- CaAuP (Cmcm): r2SCAN+SOC volume per atom 20.7 Å^3/atom; vs lab value: CaAuP (P63/mmc): volume = 20.47 Å³/atom (diffraction)
- CaAu2AgZn2 (No. 164): MACE-MPA-0 (machine-learned potential) volume per atom 19.8 Å^3/atom
- CsKCdO2 (No. 12): DFT-PBEsol volume per atom 21.5 Å^3/atom
- Y3ScS6 (No. 8): DFT (LDA) direction-averaged hole mass m_h (harmonic mean) 1.031 m_0